{"formula": "BaO3", "sg": "Aea2", "xc": "DD-r²SCANH with spin-orbit coupling", "theoretical electronic band gap [eV]": 6.43}
{"formula": "Li2BaSnTe4", "sg": "I-42m", "xc": "r²SCAN+rVV10", "bulk modulus B0 [GPa]": 28}
{"formula": "perovskite HoVO3", "xc": "r²SCAN+U+rVV10", "remark": "4f moments left out", "largest local moment [μ_B]": 1.46, "spontaneous magnetization [T]": 0.00, "energy of the lowest non-ferromagnetic order relative to the ferromagnetic state [meV per magnetic atom]": -28, "experimental value": "ordered moment 6.9 μB (single crystal, for Ho, 6 K, single-crystal neutron diffraction)"}
{"formula": "ordered Zn2Hf0.5Ti2.5O8", "sg": "Cm", "xc": "r²SCANh", "net spin moment [Bohr magnetons per atom]": 0.00}
{"formula": "Ti15WS32", "sg": "R-3m", "xc": "r²SCANh", "theoretical electronic band gap [eV]": 0.00}
{"formula": "Sc5GeTe4", "sg": "I4/m", "xc": "r²SCAN", "ρ_calc [g/cc]": 5.42, "signed distance to the hull of all other phases (positive above) [meV/atom]": 27, "energy of cohesion [eV/atom]": 4.57, "electronic DOS g(EF) [per eV per atom]": 0.64}
{"formula": "BaSn3O4", "sg": "P-62c", "case": "Fe in an interstitial position", "xc": "the study of a defect in HSE06 (with r²SCAN's lattice and size correction)", "EC − ED (HSE06) [eV]": 0.60, "EA − E_VBM of the defect (HSE06) [eV]": 2.37, "deepest defect level from the nearest band edge (HSE06) [eV]": 0.60}
{"formula": "TiMoC2", "sg": "R-3m", "xc": "PBEsol", "E_f [eV/atom]": -0.52}
{"formula": "dicadmium stannate (Cd2SnO4)", "sg": "Pbam", "xc": "HSE06", "theoretical lowest direct bandgap [eV]": 2.14}
{"formula": "WC-type hafnium monosulfide", "xc": "r²SCAN", "E_f [eV/atom]": -1.71}
{"formula": "spinel Y2CdS4", "sg": "Fd-3m", "xc": "r²SCANh", "E_f [eV/atom]": -2.00}
{"formula": "Nb2CS MAX phase", "sg": "P63/mmc", "xc": "r²SCAN", "ρ_calc [g/cc]": 6.91, "signed distance to the hull of all other phases (positive above) [meV/atom]": 18, "energy of cohesion [eV/atom]": 6.80, "electronic DOS g(EF) [per eV per atom]": 0.44}
{"formula": "ScGaO3", "sg": "P63cm", "case": "(11-20) surface", "xc": "G0W0 from r²SCAN, with the vacuum from r²SCAN", "E_vac − E_CBM (G0W0, most stable face) [eV]": 2.47, "G₀W₀ ionization energy (IE) of the lowest-energy facet [eV]": 7.99}
{"formula": "Ca3Pd2Sn2", "sg": "Pbcm", "xc": "r²SCAN", "modulus of rigidity (G) [GPa]": 27, "elastic modulus [GPa]": 70}
{"formula": "Zr2Nb2Rh", "sg": "I4/mmm", "case": "(001) surface plane", "xc": "r²SCAN", "adsorption energy E_ads of H at the r2SCAN level [eV]": -0.66, "energy of adsorption of OH (r²SCAN meta-GGA) [eV]": -1.366, "E_ads(H) − E_ads(OH) (r²SCAN) [eV]": 0.71}
{"formula": "Ga3AlP4", "sg": "P-43m", "xc": "HSE06", "theoretical lowest direct bandgap [eV]": 2.31, "theoretical band gap with SOC [eV]": 2.26}